1. PbTe in P2_1/m, under 1.5 GPa pressure: DFT (PBEsol) (remark: doubtful) total (electronic + ionic) dielectric constant 139.2 [expt.: PbTe (phase not stated) at ambient pressure: static permittivity = 400 (298 K, from measured phonon frequencies via Lyddane-Sachs-Teller relation)]
2. Ge3C in R-3m: DFT (PBEsol) softest optical mode frequency at q = 0 (negative if unstable) 52.49 cm-1
3. Ag2Zn3Al3 in R32: DFT-LDA (remark: doubtful) D(E) averaged from about 0.2 eV below to about 0.2 eV above EF 0.171 states/eV per atom
4. SrAl4S7 in C2/c, +2% uniaxial strain parallel to [010]: GLLB-SC calculated smallest valence-to-conduction band gap at the same k-point 5.082 eV
5. KGaGe in P6_3/mmc: rSCAN atomic volume 28.0 Å³ per atom
6. In2GaAlSb4 in I-4: DFT-LDA Voigt–Reuss–Hill shear modulus 27.69 GPa, Young's modulus (Voigt–Reuss–Hill average) 70.38 GPa, C11 76.95 GPa, C12 38.53 GPa, C13 38.46 GPa
7. Ti2CoAl3 in R-3m: DFT (r2SCAN) D(E) averaged from about 0.2 eV below to about 0.2 eV above EF 0.854 states/eV per atom
8. BaAlIn3 in I4mm, lattice parameters set to BaMgIn3 values: DFT (r2SCAN) (remark: doubtful) c-axis Drude plasma frequency 2.247 eV
9. PdCuAl2 in Fm-3m: DFT (PBEsol) λ 0.342, electron mean free path (EMFP) at room temperature 16.13 nm
10. SbRhF6 in R-3: RPA@r²SCAN E_f -1.89 eV per atom
11. In2Al2PSb3 in P-4m2: r²SCAN+SOC atomic volume 29.8 Å³ per atom
12. CuO in Pnma: r²SCAN+D3(BJ) atomic volume 9.8 Å³ per atom [expt.: CuO (C2/c): volume = 10.13 Å³/atom (diffraction)]
13. wurtzite ZnTe in P6_3mc: PBEsol on HSE06 bands + spin-orbit coupling spherically averaged electron mobility μn (300 K) 1196 cm² V⁻¹ s⁻¹, basal-plane electron mobility at room temperature 1121 cm² V⁻¹ s⁻¹, μe along c at room temperature 1345 cm² V⁻¹ s⁻¹, Tr(μh)/3 at room temperature 150.7 cm² V⁻¹ s⁻¹, hole mobility perpendicular to the c axis at room temperature 180.3 cm² V⁻¹ s⁻¹, hole mobility along the c axis at room temperature 91.65 cm² V⁻¹ s⁻¹ [expt.: ZnTe (F-43m): electron mobility = 340 cm²/(V s) (298 K), hole mobility = 100 cm²/(V s) (298 K); ZnTe (phase not stated): electron mobility = 340 cm²/(V s) (298 K, measured on illuminated samples); ZnTe (sphalerite, F-43m): electron mobility = 340 cm²/(V s) (298 K); ZnTe (zinc blende, F-43m): hole mobility = 100 cm²/(V s) (approximate)]
14. α-V2O5 in Pmmn, -3% biaxial strain in the (100) plane: DFT (r2SCAN) softest optical mode frequency at q = 0 (negative if unstable) 56.67 cm-1, orientationally averaged electronic relative permittivity εr,∞ 5.222, polarization-averaged long-wavelength refractive index 2.285 [expt.: unstrained V2O5 (Pmmn): electronic permittivity = 4, refractive index = 2.42]
15. L12 VRh3, +0.75% uniaxial strain parallel to [111]: OFR2 D(E) averaged from about 0.2 eV below to about 0.2 eV above EF 0.578 states/eV per atom, mean carrier speed at the Fermi energy 4.920 10⁵ m/s, energy relative to the unstrained structure 1.136 meV atom⁻¹, σ_uniaxial (tensile > 0) 3.783 GPa
16. ZrZn2 in P63/mmc: DFT (r2SCAN) E_f -0.27 eV per atom [expt.: ZrZn2 (Fd-3m): formation enthalpy = -148 kJ/mol (298 K)]
17. CaAgTeCl in R-3m: r²SCAN+D3(BJ) E_f -1.53 eV per atom
18. Ca5MgTe6 in P31m: DFT (PBEsol) bulk modulus B0 32 GPa
19. beta-TeO3, -3% equibiaxial strain in (11-20): MACE-MPA-0 (machine-learned potential) atomic volume 11.6 Å³ per atom [expt.: unstrained TeO3 (R-3c): volume = 11.27 Å³/atom (diffraction)]
20. WO3 in Pbcm: DFT (PBEsol) E_f -2.21 eV per atom [expt.: WO3 (P21/c): formation enthalpy = -201.45 kcal/mol (298 K, yellow form)]
21. Li2CdSnBr6 in R3: DFT (r2SCAN) (remark: without LO-TO splitting) highest optical phonon frequency at Γ 228 cm-1
22. WMoRu3Ir3 in Amm2: PET-OMAD-S (machine-learned potential) softest optical mode frequency at q = 0 (negative if unstable) 105.3 cm-1
23. ScSi2 in I4_1/amd, lattice parameters set to YSi2 values: WC D(E) averaged from about 0.2 eV below to about 0.2 eV above EF 0.489 states/eV per atom
24. Zn2CdO3 in Immm: PBEsol+U D(E) averaged from about 0.2 eV below to about 0.2 eV above EF 0.091 states/eV per atom
25. PdSnF6 in R-3: rSCAN D(E) averaged from about 0.2 eV below to about 0.2 eV above EF 0.902 states/eV per atom
26. KNaZn2P2 in P4mm: PET-MAD-S 1.6 (machine-learned potential) atomic volume 21.0 Å³ per atom
27. HfNi2Si2 in I4/mmm: MS-B86bl atomic volume 13.4 Å³ per atom
28. Zn4VPN6 in Cm: DFT (r2SCAN) atomic volume 11.0 Å³ per atom
29. ScIn2AlN4 in R-3m: DFT (PBEsol) (remark: without LO-TO splitting) highest optical phonon frequency at Γ 633 cm-1
30. WVN in P3m1: DFT (r2SCAN) 300 K lattice-scattering resistivity in the basal plane 29.55 μΩ-cm, 300 K lattice-scattering resistivity along c 23.12 μΩ-cm, λ 1.161, electron mean free path (EMFP) at room temperature 2.180 nm
31. Cu2Au2SnPbO4 in C2: DFT (r2SCAN) mh* (harmonic average over directions) 0.957 m₀, Voigt–Reuss–Hill shear modulus 19.15 GPa, Young's modulus (Voigt–Reuss–Hill average) 52.27 GPa, ν (Hill average) 0.364, longitudinal acoustic velocity (polycrystalline average) 3.074 km/s
32. CuGeAsTe in R3m: SevenNet-0 (machine-learned potential) E_f -0.06 eV per atom